{"compound": "AgAcPH", "space_group": "P4/nmm", "system": "+2.4% shear strain between [100] and [001]", "method": "HSE06 hybrid DFT", "computed min. direct gap [eV]": 0.612}
{"compound": "Rb2Sc2F4Br3Cl", "space_group": "I4mm", "system": "-1.5% isotropic strain within the (001) plane", "method": "DFT-LDA", "computed min. direct gap [eV]": 3.574}
{"compound": "Be3CdZn3Te7", "space_group": "R3m", "method": "vdW-DF3-opt2", "computed min. direct gap [eV]": 1.270}
{"compound": "lithium peroxide", "space_group": "P42/mnm", "method": "RS-DDH", "computed min. direct gap [eV]": 8.049, "measured": "LiO (P63/mmc): optical gap 3.0 eV (powder, 295 K, UV/Vis diffuse reflectance)"}
{"compound": "KTiF5", "space_group": "Immm", "system": "in the KZrF5 lattice", "method": "HSE06 hybrid DFT", "computed min. direct gap [eV]": 6.356}
{"compound": "carbon diselenide", "space_group": "C2221", "method": "r²SCAN+D3(BJ)", "computed min. direct gap [eV]": 1.044}
{"compound": "BiAlO2S", "space_group": "P4mm", "method": "HISS", "computed min. direct gap [eV]": 4.531}
{"compound": "Rb4CdP2", "space_group": "R-3m", "method": "HSEsol", "computed min. direct gap [eV]": 1.443, "orientationally averaged effective hole mass (harmonic average) [m0]": 1.881}
{"compound": "Pb2AlNbO6", "space_group": "Fm-3m", "system": "[001]–[110] shear strain: +2.4%", "method": "r²SCAN+rVV10", "computed min. direct gap [eV]": 3.007}
{"compound": "GaAlS2Se", "space_group": "Cm", "system": "+0.5% isotropic strain within the (100) plane", "method": "rVV10", "computed min. direct gap [eV]": 1.633}
{"compound": "scheelite-type lutetium arsenate", "method": "PBEsol+U", "computed min. direct gap [eV]": 3.733}
{"compound": "PbSn2Se2Te", "space_group": "P3m1", "method": "r2SCAN meta-GGA", "remark": "doubtful: the gap is so narrow that the bands may be crossed or inverted", "computed min. direct gap [eV]": 0.139}